Computed values

trigonal In2NP [No. 156], at 1.5 GPa | r2SCAN+D4 | average volume per atom 20 Å^3/atom
orthorhombic CaLaIn4 [No. 44] | PET-OMat-S (machine-learned potential) | average volume per atom 28 Å^3/atom
rhombohedral La3FeBi [No. 160], -2% biaxial strain in the (0001) plane | r2SCAN meta-GGA | average volume per atom 29 Å^3/atom
trigonal TaWSSe3 [No. 156] | HSE06+D3(BJ) | average volume per atom 19 Å^3/atom
orthorhombic LuScSe2BrCl [No. 25] | SevenNet-l3i5+D3(BJ) (machine-learned potential) | average volume per atom 27 Å^3/atom
HfTe2 [P63mc] | rev-vdW-DF2 | average volume per atom 31 Å^3/atom
orthorhombic HfTiC2 [No. 59] | SG4 | average volume per atom 11 Å^3/atom
trigonal MgCd2O3 [No. 164] | DFT (PBEsol) | average volume per atom 12 Å^3/atom
monoclinic Nb10CoIr [No. 12] | MACE-MPA-0 (machine-learned potential) | average volume per atom 17 Å^3/atom
monoclinic AuAg2 [No. 12] | HSE06 hybrid DFT | average volume per atom 18 Å^3/atom
tetragonal AuPd2In [No. 139] | mBEEF | average volume per atom 16 Å^3/atom
tetragonal Sb [No. 123] | DFT (PBEsol) | average volume per atom 29 Å^3/atom [observed: Sb (R-3m): volume 30.21 Å³/atom (299 K, diffraction)]
AlN [Fm-3m], -3% biaxial strain in the (110) plane | r2SCAN+rVV10 | average volume per atom 8 Å^3/atom [observed: unstrained AlN (P63mc): volume 10.43 Å³/atom (diffraction)]
hcp Mg [P63/mmc], -2.4% uniaxial strain along [11-20] | DFT (PBEsol) | average volume per atom 22 Å^3/atom [observed: unstrained Mg (P63/mmc): volume 23.24 Å³/atom (diffraction)]
Ni4MgIn5Sn2 [P-42m] | r2SCAN meta-GGA | average volume per atom 19 Å^3/atom
Ge2STe [Cm], +0.5% biaxial strain in the (100) plane | HSE06 hybrid DFT | average volume per atom 24 Å^3/atom